Simulation summary

At the r2SCAN level, the (110) surface of Pt2NiAg (P4/mmm) (7.7 Å film) shows a density of states within about 0.2 eV of the Fermi level of 0.864 states/eV per atom, a spin polarisation near the Fermi level of -54.63 % and a largest spin moment on one atom of 1.099 μB.
According to r2SCAN+SOC, Al substituting for Mg (11-fold site) in BaMg6Ag4 (P-6m2) (1 in 18) has a density of states within about 0.4 eV of the Fermi level of 0.498 states/eV per atom.
At the PBEsol level, a thin film exposing the (001) face of Ba-Rh-In compound BaRhIn₂ (roughly 8 Å in thickness, outermost In sites occupied by Mg) shows a calculated band gap of 0.00 eV.
According to LDA, a neutral Sc-on-La antisite defect in cubic La-Sc-Zn compound LaScZn₄ (F-43m) (24-atom supercell, elemental reference states) (remark: doubtful: it includes the strain energy of another functional's geometry) has a formation energy of 0.26 eV.
According to HSE06, tetragonal Ti-Ni compound TiNi₄(110) (I4/m) (4.0 Å thin film) (remark: doubtful: it includes the strain energy of another functional's geometry) has a surface energy of 2.45 J/m².
According to r2SCAN, the neutral Y vacancy (13-fold site) in trigonal yttrium aluminum nitride (Y₉Al₃N₂) (P-3m1) (28 atoms/cell) (remark: doubtful: the result may have an error that comes from the set-up or the analysis) has a mean outward shift of the defect site's first shell of neighbours of 0.049 Å.
According to r2SCAN, orthorhombic InS₂Se₂Ta₂(100) (Imm2) (8.5 Å thin film) has a mean distance to the nearest neighbour of 2.518 Å, a distance between the film's outermost nuclei of 7.325 Å and a shortest distance between two atoms of 2.316 Å.
At the PBEsol level, orthorhombic Ca-Zn-Sn compound CaZnSn (Cmc2₁) shows a lattice constant a of 4.623 Å, a lattice constant b of 7.998 Å, a lattice constant c of 7.421 Å, a density of 5.427 g/cm³, a mean distance to the nearest neighbour of 2.838 Å and a mean distance from Ca to its 14 nearest neighbours of 3.326 Å.
At the HSE06 level, Sb substituting for Mg in orthorhombic lithium magnesium chloride (Li₂MgCl₄) (Cmmm) (substitution level 1/4) shows a calculated widest gap near the Fermi level of 2.118 eV, a calculated gap between filled and empty levels of 1.812 eV, a net spin moment of the cell of 1 μB and a largest spin moment on one atom of 0.604 μB.
According to r2SCAN+SOC, monoclinic Sn-Pt-Al compound SnPt₇Al₄ (Cm) (dopants on nearby sites) has a density of states within about 0.4 eV of the Fermi level of 0.305 states/eV per atom.
According to rMS-RPBEl, a neutral native Te interstitial in triclinic Mo₃Se₄TaTe₄ (P1) (24-atom supercell, elemental reference states) (remark: doubtful: it includes the strain energy of another functional's geometry) has a formation energy of 2.55 eV.
According to r2SCAN, the (001) surface of KAuCl4 (P21/c) (12.0 Å film) has an ionization energy of 6.82 eV.
According to HSE06, a neutral O vacancy (next to 1 Ge, 1 Hf and 1 Si) in HfGeSi2O8 (Immm) (36-atom cell, from the pure elements) (remark: doubtful) has a formation energy of 4.45 eV.
At the r2SCAN level, the neutral O interstitial in tetragonal titanium gallium carbide (Ti₈GaC₄) (I4/m) (26-atom supercell, elemental reference states) shows a formation energy of -4.37 eV.
According to r2SCAN, Pb substituting for Al (site 2 of 2) in trigonal Al₄CN₃Zr₈ (P-3m1) (substitution level 1/12) has a substitution energy of 0.30 eV.
At the rVV10 level, triclinic NO₁₉V₈ (P1) shows a largest spin moment on one atom of 0.533 μB.
At the r2SCAN level, orthorhombic yttrium aluminum indium nitride (Y₃AlInN₅) (Imm2) (remark: doubtful: the cell and its end members may not have kept one structure) shows an energy of mixing from Y3In2N5 and Y3Al2N5 in the Immm structure of 4.558 meV/atom.
At the LDA level, O substituting for Cl in double perovskite cesium sodium bismuth chloride (substitution level 1/18) shows a calculated widest gap near the Fermi level of 2.935 eV and a calculated gap between filled and empty levels of 0.122 eV. Measurements on undoped Cs2NaBiCl6 (Fm-3m) find an optical gap of 3.42 eV (UV-vis absorption).
At the TM level, Sb substituting for S in CrAg3S4 (I-42m) (1 in 16) (remark: doubtful: it includes the strain energy of another functional's geometry) shows a substitution energy of 1.39 eV.
According to spline MEAM (force field), hexagonal tantalum metal(0001) (P6₃/mmc) (13.7 Å thin film) has a surface energy of 3.93 J/m². As measured, Ta (phase not stated) has a mean surface energy of 2.5 J/m² (at melting point).
At the HSE06 level, the (001) surface of BaH4O2Br2 (C2/c) (11.4 Å film) shows a calculated band gap of 5.58 eV.
According to HISS, rhombohedral magnesium boride (MgB) (R-3m) has a calculated band gap of 0.00 eV.
According to r2SCAN, the neutral P vacancy in orthorhombic aluminium phosphate (Cmcm) (48 atoms/cell) has a net spin moment of the cell of 5 μB and a largest spin moment on one atom of 1.268 μB.
According to PBEsol, Fe6Co2Pt (Immm) has a formation energy of -0.01 eV per atom.